At the DFT-PBE level, hexagonal LiPd (P-6m2, No. 187) shows a D_calc of 6.67 g/cm³, an E_hull (compound itself excluded from the hull) of -106 meV per atom, a cohesive energy of the solid of 3.10 eV per atom and a DOS at E_F of 0.31 per eV per atom. According to hybrid DFT (HSE06), rhombohedral AuSiAs (R3m, No. 160) has a calculated E_g of 1.23 eV. According to r²SCAN+rVV10, hexagonal CaHg2F6 (P-62m, No. 189) has a D_calc of 8.30 g/cm³, an E_hull (compound itself excluded from the hull) of -11 meV per atom and a cohesive energy of the solid of 3.55 eV per atom. According to r²SCAN+U, cubic MnInF3 (Pm-3m, No. 221) has a maximum atomic magnetic moment μ_max of 4.26 Bohr magnetons, a J_s of 0.00 T and an energy gain of the FM state over the most stable alternative spin configuration of -26 meV per magnetic atom. At the hybrid DFT (HSE06) level, monoclinic strontium metavanadate (SrV2O6) (C2/m, No. 12) shows a calculated E_g of 4.52 eV. According to hybrid DFT (HSE06), zincblende magnesium sulphide has a calculated smallest valence-to-conduction band separation at the same k-point of 4.53 eV. At the r²SCAN+U+rVV10 level, monoclinic V(OH)3 (Cc, No. 9) shows a D_calc of 3.27 g/cm³ and an E_hull (compound itself excluded from the hull) of 24 meV per atom. According to r²SCAN+rVV10, orthorhombic KTl3CuCl5 (Amm2, No. 38) has a cell volume per atom of 25.8 Å³ per atom. According to DFT (r2SCAN), orthorhombic Cs3CrMn2As3 (Cmme, No. 67) has a formation energy from the elements of -0.56 eV per atom. At the DFT (r2SCAN) level, tetragonal Ti4RuB2As (I4/mcm, No. 140) shows a D_calc of 6.32 g/cm³, an E_hull (compound itself excluded from the hull) of 50 meV per atom, a cohesive energy of the solid of 5.97 eV per atom and a DOS at E_F of 0.48 per eV per atom. At the r²SCAN+U level, monoclinic Na2CoTcO4 (P2/m, No. 10) shows a maximum atomic magnetic moment μ_max of 2.59 Bohr magnetons, a J_s of 0.00 T and an energy gain of the FM state over the most stable alternative spin configuration of -26 meV per magnetic atom. At the DFT (r2SCAN) level, hexagonal MoBe4C3 (P63/mmc, No. 194) shows a calculated E_g of 0.50 eV. At the hybrid DFT (HSE06) level, monoclinic LiC2O2 (C2/m, No. 12) shows a calculated E_g of 3.70 eV. According to r²SCAN+rVV10, rhombohedral Bi8Te9 (R-3m, No. 166) has a formation energy from the elements of -0.24 eV per atom. In experiments on it, the formation enthalpy is -286.9 kJ/mol, or -0.1749 eV/atom (powder, 298 K, EMF of concentration cells). According to DFT (r2SCAN), orthorhombic KAuTe2 (Pmmm, No. 47) has a net magnetic moment μ of 0.00 μB/atom. At the DFT (r2SCAN) level, MgZn2-type CrBe2 (spin-restricted) shows a B_0 of 194 GPa. According to DFT (r2SCAN), rhombohedral U2TaC3 (R-3m, No. 166) has a D_calc of 14.32 g/cm³, a cohesive energy of the solid of 7.44 eV per atom and a DOS at E_F of 0.857 per eV per atom. At the DFT (r2SCAN) level, tetragonal NiCu2 (I4/mmm, No. 139) shows a G of 66 GPa and a Young's modulus of 177 GPa. At the hybrid DFT (HSE06) level, Ba3SrHfSb2Se3 (R3m) shows a calculated smallest valence-to-conduction band separation at the same k-point of 0.98 eV, a D_calc of 5.73 g/cm³ and an E_hull (compound itself excluded from the hull) of 27 meV per atom. According to PBE+U, orthorhombic sodium manganese(III) oxide (NaMnO2) (Pmmn, No. 59) has a net magnetic moment μ of 0.00 μB/atom. At the DFT (r2SCAN) level, Lu2SeF4 (R-3m) shows a formation energy from the elements of -3.78 eV per atom. At the DFT (r2SCAN) level, orthorhombic W4NiB4H (Immm, No. 71) shows a G of 175 GPa and a Young's modulus of 447 GPa. At the DFT (r2SCAN) level, cubic thallium chloroplatinate (Tl2PtCl6) (Fm-3m, No. 225) shows a net magnetic moment μ of 0.00 μB/atom. According to hybrid DFT (HSE06), trigonal BaCa2Bi2 (P-3m1, No. 164) has a calculated smallest valence-to-conduction band separation at the same k-point of 1.69 eV. According to r²SCAN+rVV10, AgIn5Te8 (P-42m) has a D_calc of 5.78 g/cm³, an E_hull (compound itself excluded from the hull) of -9 meV per atom and a cohesive energy of the solid of 3.00 eV per atom. At the r²SCAN+U level, orthorhombic Mn2Fe2O5 (Cmcm, No. 63) shows a calculated smallest valence-to-conduction band separation at the same k-point of 1.00 eV. According to DFT (r2SCAN), Ba8Mn2As2O7 (R-3m) has a D_calc of 5.82 g/cm³, an E_hull (compound itself excluded from the hull) of 66 meV per atom, a cohesive energy of the solid of 4.78 eV per atom and a DOS at E_F of 0.11 per eV per atom. According to r²SCAN+rVV10, orthorhombic NaTh3PSe5 (Pmn21, No. 31) has a D_calc of 7.35 g/cm³, an E_hull (compound itself excluded from the hull) of 55 meV per atom and a cohesive energy of the solid of 5.55 eV per atom. At the r²SCAN+rVV10 level, Cu(OH)F (P21/c) shows a current spin polarization along the optimal direction of 0.0 %, a max. AM spin splitting of 0.00 eV, an average altermagnetic spin splitting of 0.000 eV and an energy of the lowest non-altermagnetic order relative to the lowest altermagnetic order of -0.6 meV per magnetic atom. According to r²SCAN+D4, trigonal silver(I) iodide (AgI) (P3m1, No. 156) has a net magnetic moment μ of 0.00 μB/atom. According to DFT (r2SCAN), hexagonal Hf5Si3B (P63/mcm, No. 193) has a formation energy from the elements of -0.81 eV per atom. According to DFT (r2SCAN), monoclinic NbGaSi (C2/c, No. 15) has a net magnetic moment μ of 0.00 μB/atom.